Calculated properties

Q: What does PBEsol give for ZrGeO₄ (zirconium germanate) (P321, no. 150) (0.5 GPa) (remark: doubtful)?
A: The harmonic mean of the directional hole effective masses is 6.656 m_0.

Q: What does BLYP give for Al₃O₈ScZn₂ (R3̄m, no. 166)?
A: The harmonic mean of the directional hole effective masses is 1.374 m_0.

Task: estimate the r²SCAN result for Ruddlesden-Popper O₄Sr₂Zr (-4.5% (001) biaxial strain, out-of-plane dimension fixed) (remark: doubtful).
Answer: harmonic mean of the directional hole effective masses 1.435 m_0

Q: What does PBE give for Ge₃N₈SiSn₂ (Pm, no. 6) ((001) in-plane biaxial strain of +2%) (remark: doubtful)?
A: The harmonic mean of the directional hole effective masses is 2.008 m_0.

Q: What does r²SCAN give for GaLuO₃ (Imm2, no. 44) (remark: doubtful)?
A: The harmonic mean of the directional hole effective masses is 1.003 m_0.

Task: estimate the PBE result for KO₆Pb₂Sc (Amm2, no. 38) (in the unit cell of KScTi₂O₆) (remark: doubtful).
Answer: harmonic mean of the directional hole effective masses 1.399 m_0

Task: estimate the PBE+SOC result for AuCsSe (Cmcm, no. 63).
Answer: harmonic mean of the directional hole effective masses 0.791 m_0

Task: estimate the optB86b-vdW result for Br₂Ca₄NSb (I4̄m2, no. 119) (2 GPa) (remark: doubtful).
Answer: harmonic mean of the directional hole effective masses 0.867 m_0

Task: estimate the rVV10 result for Mo₄S₃Te₅ (Cm, no. 8) (ε_[010] = -1.2%, uniaxial).
Answer: harmonic mean of the directional hole effective masses 1.356 m_0, strain energy 1.485 meV atom⁻¹ and uniaxial stress σ (positive in tension) -1.659 GPa

Q: What does rev-vdW-DF2 give for Mg3ZnSe4 (R-3m)?
A: The harmonic mean of the directional hole effective masses is 0.578 m_0.

Q: What does r²SCAN give for Cl₃Mg₃P (Pm3̄m, no. 221) (remark: doubtful)?
A: The harmonic mean of the directional hole effective masses is 0.713 m_0.

Task: estimate the PBE+D3(BJ) result for AlSb (aluminum antimonide) (ε_[111] = +0.5%, uniaxial).
Answer: harmonic mean of the directional hole effective masses 0.178 m_0
Experimentally, unstrained AlSb (F-43m) has a hole mass of 0.4 m_e (mean value).

Q: What does PBEsol give for a sheet of GaTe (remark: doubtful)?
A: The harmonic mean of the directional hole effective masses is 2.124 m_0.

Q: What does LDA give for Au₈O₃S (P4̄2m, no. 111) ((001) in-plane biaxial strain of -0.8%)?
A: The harmonic mean of the directional hole effective masses is 0.656 m_0.

Q: What does PBE+D3(BJ) give for Ag₂AlGaO₄ (C2/m, no. 12) (5 GPa)?
A: The harmonic mean of the directional hole effective masses is 1.136 m_0.

Q: What does r²SCAN give for LaLuO3 (C2/m) (+2% uniaxial strain along [100]) (remark: doubtful)?
A: The harmonic mean of the directional hole effective masses is 2.108 m_0.

Q: What does r2SCAN+D3(BJ) give for AsI₄Li (C2/m, no. 12)?
A: The harmonic mean of the directional hole effective masses is 0.889 m_0, the Voigt–Reuss–Hill shear modulus is 9.82 GPa, the VRH-averaged elastic modulus E is 24.51 GPa and the ν (Hill average) is 0.249.

Q: What does AM05 give for BH₂O₃RbZn₂ (R32, no. 155) (in the unit cell of RbZn₂BO₃F₂) (remark: doubtful)?
A: The harmonic mean of the directional hole effective masses is 5.804 m_0.

Task: estimate the PBE result for Ba₄Hf₃O₁₀S₂Zr (P4mm, no. 99) ((001) in-plane biaxial strain of +2%).
Answer: harmonic mean of the directional hole effective masses 0.620 m_0 and half-trace of the in-plane stress tensor (compression negative) 5.888 GPa

Task: estimate the r²SCAN result for In2AlGaS6 (R3).
Answer: harmonic mean of the directional hole effective masses 0.682 m_0

Q: What does PBEsol give for AgBr₂K (P3̄m1, no. 164) (in the unit cell of KAgCl₂)?
A: The harmonic mean of the directional hole effective masses is 0.825 m_0.

Q: What does LDA give for Mo₂S₃Se (P3̄m1, no. 164) (+4.5% shear, axes [11̄00] and [112̄0])?
A: The harmonic mean of the directional hole effective masses is 0.828 m_0.

Task: estimate the SCAN result for O₈Ti₃Zr (P2, no. 3) (ε_[001] = +1.6%, uniaxial).
Answer: harmonic mean of the directional hole effective masses 2.167 m_0

Task: estimate the r²SCAN result for Ge₂SbTe₅Y (P3m1, no. 156).
Answer: harmonic mean of the directional hole effective masses 0.158 m_0

Q: What does PBEsol give for Pb2GeTe3 (P3m1)?
A: The harmonic mean of the directional hole effective masses is 0.159 m_0.

Task: estimate the PBE result for wurtzite cadmium selenide (P6₃mc, no. 186).
Answer: harmonic mean of the directional hole effective masses 0.181 m_0, Voigt–Reuss–Hill shear modulus 14.68 GPa, VRH-averaged elastic modulus E 39.67 GPa, elastic stiffness c11 65.39 GPa and elastic stiffness c12 37.22 GPa
Measurements on it find a hole mass of 0.6 m_e (density-of-states), a shear modulus of 15.3 GPa, a Young's modulus of 42.17 GPa (polycrystal, 295 K, from pulse-echo speeds of sound), a C11 of 74 GPa (single crystal, 298 K) and a C12 of 46.1 GPa (wurtzite).

Q: What does PBEsol give for CdMg₃Se₆Zn₂ (P3m1, no. 156)?
A: The harmonic mean of the directional hole effective masses is 0.427 m_0, the Voigt–Reuss–Hill shear modulus is 17.47 GPa, the VRH-averaged elastic modulus E is 47.22 GPa, the elastic stiffness c11 is 77.75 GPa and the elastic stiffness c12 is 42.94 GPa.

Q: What does PBEsol give for BiLi₅O (F4̄3m, no. 216) (2 GPa)?
A: The harmonic mean of the directional hole effective masses is 0.136 m_0.

Q: What does PBE give for LaYO₃ (lanthanum yttrium oxide) (P3m1, no. 156) (ε_[11̄00] = -0.75%, uniaxial) (remark: doubtful)?
A: The harmonic mean of the directional hole effective masses is 1.174 m_0.

Task: estimate the mBJ result for Al₃B₃N₈Sc₂ (Pm, no. 6).
Answer: harmonic mean of the directional hole effective masses 1.450 m_0

Q: What does AM05 give for Al₃La₂O₉Y (P3̄m1, no. 164) (under uniaxial strain of +1.6% in the [112̄0] direction, other dimensions fixed)?
A: The harmonic mean of the directional hole effective masses is 0.859 m_0.

Q: What does PBE give for zircon-type ZrSiO₄ ((100) in-plane biaxial strain of +1.5%)?
A: The harmonic mean of the directional hole effective masses is 2.439 m_0, the strain energy is 7.281 meV atom⁻¹ and the half-trace of the in-plane stress tensor (compression negative) is 6.851 GPa.